Q: What does DFT (r2SCAN) give for Cl4FLi5 (R-3m, No. 166)?
A: The formation enthalpy is -2.2 eV atom⁻¹.

Q: What does AM05 give for HfRu3Sc2Si3 (Amm2, No. 38)?
A: The mean atomic volume is 15 Å^3/atom.

Q: What does DFT (PBEsol) give for Au3S2Te2V (Cmm2, No. 35) (remark: without LO-TO splitting)?
A: The highest optical phonon frequency at Γ is 384 1/cm.

Q: What does DFT (r2SCAN) give for Pb4SbBiO (I4mm)?
A: The mean atomic volume is 29 Å^3/atom.

Task: estimate the DFT (PBEsol) result for As2BeCdSb2Sn2 (Fmm2, No. 42).
Answer: density of states N(E) averaged over approximately EF ± 0.4 eV 0.129 states/eV per atom, modulus of rigidity (Hill average) 26.71 GPa, Young's modulus (Voigt–Reuss–Hill average) 68.68 GPa, Γ-point frequency of the computational cell's topmost phonon branch 492.1 1/cm, enthalpy of mixing ΔH_mix from the I-42m end members BeCdSn2As4 and BeCdSn2Sb4 21.52 meV/atom and isotropic Poisson ratio (VRH) 0.286

Q: What does DFT (LDA) give for Al3Rh2 (I4/mmm, No. 139)?
A: The density of states N(E) averaged over approximately EF ± 0.2 eV is 0.551 states/eV per atom.

Q: What does optB88-vdW give for Ag4Au4Ge (I4/mmm) (remark: doubtful: it includes the strain energy of another functional's geometry)?
A: The formation enthalpy is 0.0 eV atom⁻¹.

Q: What does DFT (LDA) give for antiferroelectric NaCN (Pmmn)?
A: The mean atomic volume is 14 Å^3/atom.

Task: estimate the rMS-RPBEl result for C2Ge3Si4Sn (Imm2, No. 44).
Answer: mean atomic volume 17 Å^3/atom

Q: What does hybrid DFT (HSE06) give for Be2Br6CsK (Cm, No. 8) (ε_biax = -1.5% in the (100) plane)?
A: The calculated VBM–CBM gap is 5.6 eV.

Task: estimate the CHGNet 0.3.0 (machine-learned potential) result for Ruddlesden-Popper Ba2O4Sn (applied [001]–[100] shear of +4.5%).
Answer: total energy per atom referenced to zero strain 3.633 meV/atom and shearing stress 1.517 GPa

Q: What does AM05 give for Hf3NiN (Cmcm)?
A: The mean atomic volume is 15 Å^3/atom.

Q: What does PBEsol+D3(BJ) give for AuCsF6 (R-3m, No. 166) (ε_biax = -1% in the (0001) plane)?
A: The total energy per atom referenced to zero strain is 1.233 meV/atom and the average in-plane normal stress (+ tensile, − compressive) is -0.501 GPa.

Task: estimate the DFT (r2SCAN) result for PtSe2 (Fd-3m, No. 227).
Answer: density ρ 8.183 g/cc, mean nearest-neighbour distance 2.514 angstrom, lattice parameter a 10.46 angstrom and mean distance between the selenium site and the 3 closest atoms 2.514 angstrom
Measurements on PtSe2 (P-3m1) find a density of 9.53 g/cm³.

Task: estimate the DFT (LDA) result for B2 CoGa (ε_biax = +2% in the (111) plane).
Answer: density of states N(E) averaged over approximately EF ± 0.2 eV 0.712 states/eV per atom, average vF 2.698 10⁵ m/s, total energy per atom referenced to zero strain 11.49 meV/atom and average in-plane normal stress (+ tensile, − compressive) 8.176 GPa

Q: What does r2SCAN+D3(BJ) give for HfSe2Te2Ti (P-3m1, No. 164) (uniaxial strain ∥ [11-20]: +1%)?
A: The density of states N(E) averaged over approximately EF ± 0.2 eV is 0.407 states/eV per atom, the total energy per atom referenced to zero strain is 0.759 meV/atom and the uniaxial stress σ (positive in tension) is 0.929 GPa.

Q: What does SevenNet-0 (machine-learned potential) give for As2BaO8Ti (C2/m, No. 12)?
A: The mean atomic volume is 16 Å^3/atom.

Task: estimate the PBEsol+DMFT result for CoSiTi (P4/nmm, No. 129) (external pressure of 15 GPa).
Answer: maximum long-time d-shell magnetic moment in the paramagnetic phase 0.147 μ_B, instantaneous d-shell moment (maximum over sites) 1.624 μ_B and quasiparticle mass enhancement 1.230

Task: estimate the rVV10 result for InS (P6_3/mmc, No. 194) (remark: without LO-TO splitting).
Answer: highest optical phonon frequency at Γ 277 1/cm
Experimentally, InS (Pnnm) has a highest zone-centre phonon of 317.6 cm⁻¹ (single crystal, 300 K, Raman scattering).

Q: What does DFT (r2SCAN) give for Na4ZnAs2 (R-3m)?
A: The formation enthalpy is -0.6 eV atom⁻¹.

Q: What does B3LYP give for P4Sr3Zn2 (C2/m, No. 12) (in the Ba3Zn2P4 lattice)?
A: The calculated VBM–CBM gap is 1.0 eV.

Q: What does DFT (PBEsol) give for Cu2IrNi (Pmm2, No. 25)?
A: The mean atomic volume is 12 Å^3/atom.

Q: What does r2SCAN+rVV10 give for BInPtRh2 (P4/mmm, No. 123)?
A: The formation enthalpy is -0.4 eV atom⁻¹.

Q: What does PBE0+SOC give for F4MgRbTl (I4mm, No. 107) (ε_biax = -2.4% in the (001) plane)?
A: The calculated VBM–CBM gap is 5.6 eV.

Task: estimate the r2SCANh result for Cd5S3SeTe (R3m, No. 160).
Answer: calculated Eg (direct) 0.779 eV

Q: What does PET-OMat-S+D3(BJ) (machine-learned potential) give for BeSe5Zn4 (I-4, No. 82) (remark: without LO-TO splitting)?
A: The highest optical phonon frequency at Γ is 481 1/cm.

Task: estimate the AM05 result for Pd5ZnAs (P4/mmm).
Answer: formation enthalpy -0.4 eV atom⁻¹

Task: estimate the DFT (r2SCAN) result for AsGa6NP4 (R3, No. 146).
Answer: calculated VBM–CBM gap 0.7 eV

Task: estimate the DFT (r2SCAN) result for LaCuPdIn (R3m) (on the lattice of LaPtPdIn).
Answer: basal-plane ρλ 9.928 10⁻¹⁶ Ω m² and (ρλ)_c 21.98 10⁻¹⁶ Ω m²

Q: What does HISS give for CoCu2 (P-3m1, No. 164)?
A: The mean atomic volume is 12 Å^3/atom.

Q: What does SevenNet-l3i5 (machine-learned potential) give for BaWF6 (Fm-3m) (+2% uniaxial strain along [001])?
A: The wavenumber of the lowest-lying optical phonon at the Brillouin zone centre (negative if imaginary) is 24.29 1/cm.

Task: estimate the DFT (r2SCAN) result for Hf3Nb5Ru4 (I4/mmm) (+2% uniaxial strain along [001]).
Answer: lattice parameter a 4.477 angstrom, lattice parameter c 20.84 angstrom, density ρ 11.17 g/cc, mean nearest-neighbour distance 2.796 angstrom, d_min(Nb–first shell) 2.747 angstrom and longest center-to-vertex distance in the Nb coordination polyhedron 3.246 angstrom